{"formula": "Ti₂Pt₈Zn₃InGa₂", "sg": "I4/mmm, No. 139", "xc": "LDA", "density of states within about 0.4 eV of the Fermi level [states/eV per atom]": 0.432}
{"formula": "ordered SnSe₀.₅Te₀.₅", "case": "ultrathin sheet, biaxially strained in plane by +2.4%", "xc": "GW (G0W0 from r2SCAN)", "calculated smallest direct gap [eV]": 1.287}
{"formula": "iron dibromide", "sg": "C2/m, No. 12", "experiment": "FeBr2 (P-3m1): bulk modulus 21.7 GPa", "xc": "r2SCAN+rVV10", "remark": "not the ground state", "bulk modulus [GPa]": 25}
{"formula": "Na₂TaVS₄", "sg": "P-6m2, No. 187", "xc": "HSE06", "calculated band gap [eV]": 0.40}
{"formula": "Au₆ZnGa", "sg": "P-6m2, No. 187", "xc": "HSE06", "calculated band gap [eV]": 0.00}
{"formula": "Ba₃Sr₃Zn₂CdSn₃", "sg": "Imm2, No. 44", "xc": "r2SCAN50+SOC", "volume [Å³/atom]": 35.0}
{"formula": "ordered Sn₀.₇₅Si₀.₂₅SSe", "sg": "P2/m, No. 10", "case": "same cell size and shape as Sn₃GeS₄Se₄", "xc": "GW (G0W0 from r2SCAN)", "calculated band gap [eV]": 1.58}
{"formula": "UAu₂Sn", "sg": "R-3m, No. 166", "case": "uniaxially strained by +2.25% along [1-100], zero transverse strain", "xc": "CHGNet 0.3.0 (machine-learned potential)", "energy relative to the unstrained cell [meV/atom]": 2.458, "uniaxial stress, positive in tension [GPa]": 1.531}
{"formula": "rhodium monogermanide", "sg": "Pnma, No. 62", "case": "under +2.25% shear between [010] and [001]", "xc": "r2SCAN+rVV10", "density of states within about 0.2 eV of the Fermi level [states/eV per atom]": 0.442, "energy relative to the unstrained cell [meV/atom]": 2.007, "shear stress [GPa]": 1.902}
{"formula": "Na2IrF6", "sg": "P-31m", "case": "+1% biaxial strain in the (0001) plane, other dimensions held", "xc": "PBEsol", "density of states within about 0.2 eV of the Fermi level [states/eV per atom]": 0.841, "spin polarisation near the Fermi level [%]": -98.07, "largest spin moment on one atom [μB]": 0.554, "energy relative to the unstrained cell [meV/atom]": 0.794, "mean in-plane stress, positive in tension [GPa]": 0.890}
{"formula": "B19 WIr", "sg": "Pmma", "xc": "r2SCAN+D3(BJ)", "density of states within about 0.2 eV of the Fermi level [states/eV per atom]": 0.584, "mean Fermi velocity [10⁵ m/s]": 5.756}
{"formula": "La₃AsS₃", "sg": "P2₁/m, No. 11", "case": "+0.8% [001] uniaxial strain", "xc": "SCAN0", "calculated smallest direct gap [eV]": 1.723}
{"formula": "La₂Y₃LuO₉", "sg": "P3m1, No. 156", "case": "under biaxial strain of +1.6% in the (10-10) plane, other dimensions fixed", "xc": "HSE06", "mean distance to the nearest neighbour [Å]": 2.323, "shortest distance from O to its first shell of neighbours [Å]": 2.235, "longest distance from O to its first shell of neighbours [Å]": 3.218}
{"formula": "C₂₈H₂₂O₂S₄", "sg": "P2₁/c, No. 14", "xc": "r2SCAN+rVV10", "calculated smallest direct gap [eV]": 1.368}
{"formula": "LaCoPtSi₂", "sg": "P4/nmm, No. 129", "xc": "HSE06", "energy of formation [eV/atom]": -0.93}
{"formula": "LaNb₂Si₂C", "sg": "P4/mmm, No. 123", "xc": "HSE06", "calculated band gap [eV]": 0.00}
{"formula": "ordered SrAl₀.₅Ga₀.₅SnH", "sg": "P3m1, No. 156", "case": "same cell size and shape as Ba₂AlGaSn₂H₂", "xc": "HSE06", "calculated smallest direct gap [eV]": 0.935}
{"formula": "Al₂SSe₂", "sg": "Cc, No. 9", "case": "-1% [001] uniaxial strain", "xc": "HSE06", "calculated band gap [eV]": 3.73}
{"formula": "Ag₂B", "sg": "P6₃/mmc, No. 194", "xc": "SCAN", "calculated band gap [eV]": 0.00}
{"formula": "iron disilicide", "sg": "Fm-3m, No. 225", "experiment": "FeSi2 (Cmce): bulk modulus 243.5 GPa", "xc": "MACE-MPA-0 (machine-learned potential)", "bulk modulus [GPa]": 146}
{"formula": "MgGaF₅", "sg": "C2/c, No. 15", "case": "biaxially strained by -2.4% in the (100) plane", "xc": "r2SCAN", "mean electron mass [m_e]": 0.58}
{"formula": "FePt₂Ga", "sg": "I4/mmm, No. 139", "case": "+1% [001] uniaxial strain", "xc": "WC", "net moment [μB/atom]": 0.83}
{"formula": "ZrNi₂Sn", "sg": "P6₃/mmc, No. 194", "experiment": "ZrNi2Sn (Fm-3m): volume 15.45 Å³/atom (diffraction)", "xc": "SevenNet-l3i5 (machine-learned potential)", "volume [Å³/atom]": 16.3}
{"formula": "VPt₂Ge", "sg": "I4/mmm, No. 139", "xc": "PBEsol", "remark": "not the ground state", "density of states within about 0.2 eV of the Fermi level [states/eV per atom]": 0.708, "mean Fermi velocity [10⁵ m/s]": 4.049, "spin polarisation near the Fermi level [%]": 17.55, "largest spin moment on one atom [μB]": 1.125}